[MACE-MPA-0 (machine-learned potential)] monoclinic zinc tungsten oxide, uniaxial [100] strain of +0.75%: volume per atom = 12 Å^3/atom; vs measured: unstrained ZnWO4 (P2/c): volume = 11.03 Å³/atom (diffraction)
[r2SCAN meta-GGA] NbW2S3Se3, two-dimensional crystal: density of states within about 0.2 eV of the Fermi energy = 0.417 states/eV per atom
[DFT (PBEsol)] InScO3 [R3c, #161], pressurized to 15 GPa: unit-cell edge length a = 5.316 angstrom, c-axis lattice parameter = 13.87 angstrom, D_calc = 6.100 g/cm3, mean nearest-neighbor separation = 2.025 angstrom, d_min(Sc–first shell) = 2.012 angstrom, distance from scandium to the furthest atom in its first coordination sphere = 2.137 angstrom
[SevenNet-0 (machine-learned potential)] Mg2TiCrO6 [P4/mmm, #123] (remark: without LO-TO splitting): highest phonon wavenumber at q = 0 (without LO–TO splitting) = 697 cm-1
[rSCAN] baddeleyite-type titanium(IV) oxide [P21/c, #14]: computed direct gap E_g,dir = 2.635 eV; vs measured: TiO2 (anatase, I41/amd): smallest direct gap = 3.5 eV
[PBE+U] La4FeCoO8 [Cmmm, #65]: unit-cell edge length a = 5.548 angstrom, length of lattice vector b = 12.60 angstrom, c-axis lattice parameter = 5.579 angstrom
[DFT (PBE)] ordered W0.5Mo0.5Te2, two-dimensional crystal (remark: doubtful): average electron effective mass = 0.51 m₀
[DFT-LDA] TlBiTeSe [C2/m, #12]: hole eff. mass (directional harmonic avg.) = 0.163 m₀
[MACE-MPA-0 (machine-learned potential)] Mg2PCl [R3m, #160], ε_biax = -1.2% in the (0001) plane (remark: without LO-TO splitting): highest phonon wavenumber at q = 0 (without LO–TO splitting) = 394 cm-1
[DFT (PBE)] Ta2NbVO10 [Pm, #6], uniaxial [001] strain of +1.5%: distance from tantalum to the furthest atom in its first coordination sphere = 2.292 angstrom, avg. transverse strain ε_T = -0.533 %
[DFT (PBEsol)] Fe2CoPd [P4/mmm, #123]: volume per atom = 12 Å^3/atom
[PBE+D3(BJ)] ordered W0.75Mo0.25S2 [P-6m2, #187], +1% uniaxial deformation along [1-100], cell otherwise fixed: mean nearest-neighbor separation = 2.407 angstrom, d_min(S–first shell) = 2.402 angstrom, distance from sulfur to the furthest atom in its first coordination sphere = 2.415 angstrom
[HSE06@PBE] CsYCdSe3 [Cmcm, #63], strained +1.2% in shear between [010] and [001]: computed band-gap energy = 3.1 eV; vs measured: CsYCdSe3 (Cmcm): optical gap = 2.54 eV (for light along the 11.1 Å axis, at an unstated temperature, by optical absorption, on a single crystal)
[HSE06 hybrid DFT] Pb2HfTiO6 [Pmm2, #25], ε_biax = -1% in the (001) plane: computed direct gap E_g,dir = 3.659 eV
[DFT (PBEsol)] Ag4Bi4Se7S [R3m]: volume per atom = 23 Å^3/atom
[DFT (PBE)] YAlO3 (yttrium monoaluminate) [R32, #155], pressurized to 4 GPa: volume per atom = 11 Å^3/atom; vs measured: YAlO3 (P63/mmc) at ambient pressure: volume = 12.34 Å³/atom (diffraction)
[r2SCAN meta-GGA] SnCdSe2 [P4/mmm, #123]: volume per atom = 25 Å^3/atom
[PET-OMat-S (machine-learned potential)] Mn3Co2Ni [P4/mmm, #123], ε_biax = +0.8% in the (001) plane: strain energy per atom = 1.080 meV per atom, direction-averaged in-plane stress σ_ip (positive for tension) = 1.825 GPa
[r2SCAN meta-GGA] SnWO5 [Cc, #9], pressurized to 6 GPa: volume per atom = 11 Å^3/atom
[GFN1-xTB (tight binding)] Ge3Si2 [R3m], -1.6% biaxial strain in the (0001) plane (remark: doubtful: the gap is so narrow that the bands may be crossed or inverted): computed band-gap energy = 0.1 eV; vs measured: Si0.4Ge0.6 (alloy, amorphous): optical gap = 1.41 eV (film, hydrogenated alloy)
[DFT-LDA] MoGeSi [I4mm, #107] (remark: doubtful: it includes the strain energy of another functional's geometry): formation energy per atom = -0.4 eV atom⁻¹
[vdW-DF-C09] ordered InTe0.5Se0.5 [P63mc, #186]: volume per atom = 33 Å^3/atom
[DFT (PBE)] PbSi9 [I-4, #82], strained +3.6% in shear between [110] and [001]: hole eff. mass (directional harmonic avg.) = 0.208 m₀, strain energy per atom = 5.802 meV per atom, shear stress τ = 2.344 GPa
[vdW-DF-cx] hexagonal GST147 (remark: doubtful: it includes the strain energy of another functional's geometry): formation energy per atom = -0.1 eV atom⁻¹; vs measured: formation enthalpy = -135.32 kJ/mol, or -0.11687 eV/atom (layered tetradymite-like, 298 K, silver-saturated, extrapolated from 455-505 K, EMF of galvanic cells)
[PBE+D3(BJ)] W4SSe7 [P3m1], +1.2% biaxial strain in the (0001) plane: relative change in the (0001) interplanar spacing = -0.448 %
[BLYP] B2 TiRu [Pm-3m]: volume per atom = 15 Å^3/atom; vs measured: volume = 14.42 Å³/atom (diffraction)
[PET-MAD-S 1.6 (machine-learned potential)] Ga2AlN3 [P3m1]: elastic modulus C44 = 100.7 GPa
[PET-MAD-S 1.6 (machine-learned potential)] ordered PbS0.5Se0.5 [R-3m, #166], ε_biax = +4.5% in the (0001) plane (remark: without LO-TO splitting): highest phonon wavenumber at q = 0 (without LO–TO splitting) = 175 cm-1
[PET-OMat-S (machine-learned potential)] FeNiS2 [Fd-3m, #227] (remark: without LO-TO splitting): highest phonon wavenumber at q = 0 (without LO–TO splitting) = 310 cm-1
[DFT (PBEsol)] W2MoS9 [Cmmm, #65]: volume per atom = 27 Å^3/atom
[DFT (PBEsol)] La2Mn3Ir3Ge4 [P2/m, #10], ε_biax = -0.75% in the (001) plane: net spin moment = 0.5 μ_B/atom
[r2SCAN+rVV10] Pb3ZrTi2O9 [Cmmm, #65], pressurized to 8 GPa: hole eff. mass (directional harmonic avg.) = 0.460 m₀